Calculated properties

FeAl (iron monoaluminide) in P4/mmm was studied in the RPA on formation and cohesion (on r2SCAN's orbitals), where its formation energy E_f at the RPA level equals -0.26 eV/atom and its RPA cohesive energy equals 3.98 eV/atom. Experiment gives FeAl (B2, Pm-3m) a formation enthalpy of -50 kJ/mol.

TaZrScKN4 in R3m was studied in the RPA on formation and cohesion (on r2SCAN's orbitals) (remark: from hcp Zr), where its formation energy E_f at the RPA level equals -1.39 eV/atom.

NiCoMnSi in F-43m was studied in the RPA on formation and cohesion (on r2SCAN's orbitals) (remark: from α-Mn and ferromagnetic hcp Co), where its formation energy E_f at the RPA level equals -0.29 eV/atom.

B20 GaPt was studied in the RPA on formation and cohesion (on r2SCAN's orbitals), where its formation energy E_f at the RPA level equals -0.70 eV/atom and its RPA cohesive energy equals 4.85 eV/atom. Experiment gives it a formation enthalpy of -115 kJ/mol (give or take 0.024, by direct synthesis calorimetry).

HfZrC in F-43m was studied in the RPA on formation and cohesion (on r2SCAN's orbitals) (remark: from hcp Zr), where its formation energy E_f at the RPA level equals -0.73 eV/atom.

Within the RPA on formation and cohesion (on r2SCAN's orbitals), Ba2Nb5O9 in P4/mmm is found to have a formation energy E_f at the RPA level of -2.76 eV/atom and a RPA cohesive energy of 6.54 eV/atom.

Nb2Ni3Si in R-3m was studied in the RPA on formation and cohesion (on r2SCAN's orbitals), where its formation energy E_f at the RPA level equals -0.42 eV/atom and its RPA cohesive energy equals 5.61 eV/atom.

Zr4Mn3Fe3Ni2 in P-6m2 was studied in the RPA on formation and cohesion (on r2SCAN's orbitals) (remark: from hcp Zr and α-Mn), where its formation energy E_f at the RPA level equals -0.22 eV/atom.